Simulation summary

K₂Li₂TeSe₃ in P3m1, at 0.5 GPa | HSE06@PBE | calculated smallest direct gap: 1.277 eV
Sr2MgWO6 in Fm-3m | WC | calculated smallest direct gap: 2.864 eV; vs measured: Sr2MgWO6 (I4/m): optical gap 3.6 eV (at room temperature, from the onset of optical absorption)
Mg₂AsCl in P3m1, under biaxial strain of +1.2% in the (0001) plane | PBE | calculated smallest direct gap: 1.337 eV
Pb3Hf2O7 in I4/mmm | PW91 | calculated smallest direct gap: 2.114 eV
Ga₇P₄As₃ in R3, under biaxial strain of -0.5% in the (0001) plane | LDA | calculated smallest direct gap: 1.163 eV
ZrO2 in P42/nmc | GW (G₀W₀@PBE) | calculated smallest direct gap: 5.594 eV; vs measured: ZrO2 (tetragonal, P42/nmc): smallest direct gap 5.87 eV (film, nanostructure, 5 nm layers in Al2O3 nanolaminate, Al2O3 absorption subtracted, optical transmission and reflection)
SnI4 in P2/c | PBE0 | calculated smallest direct gap: 1.827 eV; vs measured: SnI4 (Pa-3): optical gap 2.6 eV (film, UV-vis absorption)
Na₄MoWO₈ in F-43m, uniaxial strain ε = +2.4% along [110] | rSCAN | calculated smallest direct gap: 4.948 eV
W₂TeO₉ in Cmmm, at 2.5 GPa | HSE06@PBE | calculated smallest direct gap: 3.090 eV
ordered KBr₀.₅I₀.₅ in P4/mmm, +4.5% shear, axes [100] and [001] | GW (G₀W₀@PBE) | calculated smallest direct gap: 5.304 eV
8H-zinc sulfide in P6₃mc | PBEsol | calculated smallest direct gap: 2.104 eV; vs measured: band gap 3.83 eV (8H)
2H-tin disulfide | LDA | calculated smallest direct gap: 1.529 eV; vs measured: smallest direct gap 2.88 eV (CdI2 type (C6), direct transition, optical absorption)
B3 aluminum phosphide | HSE06@PBE | calculated smallest direct gap: 4.145 eV; vs measured: smallest direct gap 3.63 eV (zincblende, at zone centre, extrapolated to 0 K)
lonsdaleite (C) in P63/mmc | r2SCAN | calculated smallest direct gap: 5.218 eV; vs measured: C (diamond, Fd-3m): smallest direct gap 7.35 eV
Sr₂HfSnO₆ in P4/mmm | HSE06 | calculated smallest direct gap: 5.130 eV
CsLiZnF4 in P4/mmm | HSE06@PBE | calculated smallest direct gap: 7.474 eV